AlB₂GaN₄ (P1), P1-ordered, unlike-pair fraction 54% by HSE06@PBE -> computed bandgap energy 5.00 eV
C₂Hf₃N₃SiZr₃ (Cm), (001) in-plane biaxial strain of +0.8% by LDA -> computed bandgap energy 0.00 eV
Mg2SnSiN4 (I-4), +4.5% biaxial strain in the (001) plane by HSE06@PBE -> computed bandgap energy 3.18 eV
HfO2 (Pca21) by PBE -> computed bandgap energy 4.50 eV [lab value: HfO2 (monoclinic, P21/c): band gap 5.8 eV]
cubic perovskite barium zirconate, (111) in-plane biaxial strain of -1% by GW (G0W0 from PBEsol) -> computed bandgap energy 4.66 eV [lab value: unstrained BaZrO3 (cubic perovskite, Pm-3m): band gap 4.74 eV (UV-visible transmittance)]
BiF₆Tl₃ (Fm3̄m), at 2 gigapascals by PBE0 -> computed bandgap energy 3.08 eV
O₆PbSrTi₂ (Fm3̄m) by r²SCAN -> computed bandgap energy 2.34 eV [lab value: Pb0.5Sr0.5TiO3 (alloy): optical gap 3.55 eV (film)]
WMo3O12 (Pm), -1.5% biaxial strain in the (001) plane by HSE06@PBE -> computed bandgap energy 2.64 eV
Se₂Te (P4₃2₁2), (110) in-plane biaxial strain of -1% by HSE03 (remark: doubtful: the step to a band edge, which was taken from another method's bands, may not hold here) -> computed bandgap energy 0.85 eV
Hg₂Te₃Zn (C2), biaxially strained by +2% in the (001) plane, cell otherwise fixed by LDA -> computed bandgap energy 0.69 eV
Al₂CuTa (I4/mmm) by PBE -> computed bandgap energy 0.00 eV
6H-silicon carbide (P6₃mc) by PBEsol+D3(BJ) -> computed bandgap energy 1.92 eV [lab value: band gap 3.0 eV (6H, UV-Vis-NIR transmission)]
rutile titanium dioxide, -1% [100] uniaxial strain by HSE06 -> computed bandgap energy 3.40 eV [lab value: unstrained TiO2 (rutile, P42/mnm): band gap 3.0 eV (bulk)]
H₄N₂SeZn (P2₁), in the unit cell of ZnN₂H₄Te by HSE06@PBE -> computed bandgap energy 3.23 eV
BeS₄Zn₃ (P3m1), (112̄0) in-plane biaxial strain of +1% by PBE0@PBE -> computed bandgap energy 4.41 eV
AlB₂N₃ (R32) by rev-vdW-DF2 -> computed bandgap energy 1.32 eV